HSE run on ordered ZnS₀.₅Se₀.₅ (P3m1), +1% biaxial strain in the (0001) plane finished: calculated E_gap = 2.7 eV
HSE run on Zn₃SO₂ (Pm) finished: atomic volume = 14 Å^3/atom
GGA-PBEsol run on Al₃CuPdNiZr₃ (P6̄) finished: D(E) averaged from about 0.2 eV below to about 0.2 eV above EF = 0.601 states/eV per atom, G_Hill = 59.65 GPa, VRH-averaged elastic modulus E = 157.0 GPa, C11 = 214.7 GPa, C12 = 83.97 GPa, C13 = 127.6 GPa
SevenNet-0 (machine-learned potential) run on intermetallic Sc₂CuPdAl₂ (C2/m) finished: lowest optical phonon frequency at Γ (imaginary shown as negative) = 68.86 cm-1
r²SCAN run on intermetallic ZrGaAl (P4/nmm) finished: basal-plane ρe-ph at 300 K = 27.14 uOhm cm, phonon contribution to the c-axis resistivity at 300 K = 24.16 uOhm cm, electron-phonon mass enhancement parameter λ = 0.332, electron mean free path at 300 K = 8.200 nm
MS1 run on Mg2Be3S4Se (Imm2) finished: harmonic average of the effective mass of holes over crystal directions = 0.790 m₀
PET-OMAD-S (machine-learned potential) run on α-tin finished: atomic volume = 35 Å^3/atom; vs lab value: volume = 34.19 Å³/atom (diffraction)
GGA-PBEsol run on Ga₂In₂N₃As (P3m1) (remark: without LO-TO splitting) finished: highest optical phonon frequency at Γ = 616 cm-1